Simulation summary

## trigonal HfVSe₄ (space group P-3m1), biaxially strained by +1% in the (0001) plane
PBE+D3(BJ) results
density of states within about 0.4 eV of the Fermi energy: 0.469 states/eV per atom
near-EF spin polarization: 64.16 %
maximum site-projected spin moment: 1.258 Bohr magnetons
ΔE vs. the undeformed cell: 1.540 meV atom⁻¹
direction-averaged in-plane stress σip (positive for tension): 1.126 GPa

## trigonal ordered ScTa₀.₅Nb₀.₅N₂ (space group P3m1), ordered P3m1 structure with 20% unlike-atom pairs
PBE results
density of states within about 0.4 eV of the Fermi energy: 0.199 states/eV per atom
E_rel (reference: P-6m2 ordering, 40% unlike pairs): 166.7 meV atom⁻¹

## trigonal RhCo (space group P3m1), ordered P3m1 structure with 38% unlike-atom pairs
PW91 results
density of states within about 0.4 eV of the Fermi energy: 1.327 states/eV per atom
near-EF spin polarization: -15.85 %
maximum site-projected spin moment: 1.771 Bohr magnetons

## monoclinic ordered Zr₀.₅Hf₀.₅Si₂ (space group C2/m), with the lattice vectors of ZrTiSi₄
LAK results
density of states within about 0.4 eV of the Fermi energy: 0.238 states/eV per atom

## ThPd4Al8 (space group I4/mmm), on the lattice of ThCu4Al8
PBEsol results
density of states within about 0.4 eV of the Fermi energy: 0.325 states/eV per atom
Voigt–Reuss–Hill shear modulus: 86.38 GPa
VRH-averaged elastic modulus E: 222.2 GPa
single-crystal elastic constant C11: 303.4 GPa
single-crystal elastic constant C12: 96.55 GPa
single-crystal elastic constant C13: 100.1 GPa

## orthorhombic Ba₂LaCu₃O₇ (space group Pmmm), under uniaxial strain of -2% in the [001] direction
optB88-vdW results
remark: doubtful
density of states within about 0.4 eV of the Fermi energy: 0.394 states/eV per atom

## TaCo2Al (space group P4/mmm), spins ferromagnetic
PBE results
density of states within about 0.4 eV of the Fermi energy: 0.695 states/eV per atom
near-EF spin polarization: 15.29 %
maximum site-projected spin moment: 0.808 Bohr magnetons
lab value: TaCo2Al (Fm-3m): ordered moment 0.75 μB (for Co)

## monoclinic Hf₂Zr₃VN₆ (space group C2), under uniaxial strain of -1.5% in the [010] direction
PBE results
density of states within about 0.4 eV of the Fermi energy: 0.375 states/eV per atom

## trigonal MoReSn₂S₈ (space group P3m1), biaxially strained by -2% in the (0001) plane
PBE results
density of states within about 0.4 eV of the Fermi energy: 0.267 states/eV per atom

## rhombohedral Ba₂Zr₂V₃O₁₂ (space group R-3)
vdW-DF-cx results
density of states within about 0.4 eV of the Fermi energy: 0.420 states/eV per atom
maximum site-projected spin moment: 1.320 Bohr magnetons

## rhombohedral In₇CCl₁₂ (space group R-3)
r²SCAN+D4 results
density of states within about 0.4 eV of the Fermi energy: 0.172 states/eV per atom

## As2AlB3N6 (space group P3m1), at 4 GPa
r²SCAN+D4 results
density of states within about 0.4 eV of the Fermi energy: 0.179 states/eV per atom